Compound	Symmetry	experimental value	Functional	Volume per atom [Å³/atom]
BaC$_2$CaO$_6$	No. 167	BaC2CaO6 (P21): volume 13.45 Å³/atom (diffraction)	r2SCAN meta-GGA	14.2